Computed values

vdW-DF3-opt2 run on Lu1 S2 [#12] finished: volume per atom = 22.9 Å³ per atom
DEVSIM and ngspice, from AMSET on HSE06's bands run on PbSe4 [P212121] finished: single-stage delay time τ_d in the ring oscillator = 6.0 ps, ring oscillator energy per stage per cycle = 2.59 fJ
rev-vdW-DF2 run on CuAs2Te2 [R-3m] finished: density = 6.92 g cm⁻³, decomposition energy (negative if stable) = 42 meV/atom, DOS(E_F) = 0.52 per eV per atom
r2SCAN run on As1 Mg2 N3 [#36] finished: modulus of elasticity in shear = 77 GPa, elastic modulus = 196 GPa
r2SCAN run on Ga2 In1 O6 Sn1 [#58] finished: E_form = -1.79 eV atom⁻¹
r²SCAN+rVV10 run on AlGeTe [R-3m] finished: density = 4.47 g cm⁻³, decomposition energy (negative if stable) = -36 meV/atom, cohesive energy E_c = 3.77 eV atom⁻¹
r²SCANh run on O3 Pb1 Zr1 [#148] finished: calculated electronic band gap = 3.94 eV
r²SCAN, at 300 K with vibrations run on YB4 [P4/mbm] finished: phonon-corrected volume V at 300 K from the r2SCAN meta-GGA = 10.26 Å³ per atom [expt.: volume = 10.16 Å³/atom (diffraction)]
ensemble Monte Carlo (on r²SCAN's valleys corrected by HSE06) run on ordered Mg0.5Cd0.5Te [#115], bands: hse06, direction: fastest, kelvin: 300, field: 100, length: 50 finished: electron v_avg from x = 0 to 50 nm under an applied field of 100 kV/cm = 3.00 10⁷ cm/s, MC-simulated electron mobility μ_n along the applied field = 610 cm2/V·s
r²SCAN+rVV10 run on As1 In3 Se4 Zn1 [#160] finished: E_form = -0.64 eV atom⁻¹
r²SCAN+rVV10 run on Zr6PbTe [Pm-3], (221) surface finished: surface energy = 1.53 J/m2
r2SCAN run on P3 Pa1 Sr2 [#12] finished: optical dielectric constant calculated with r2SCAN = 9.90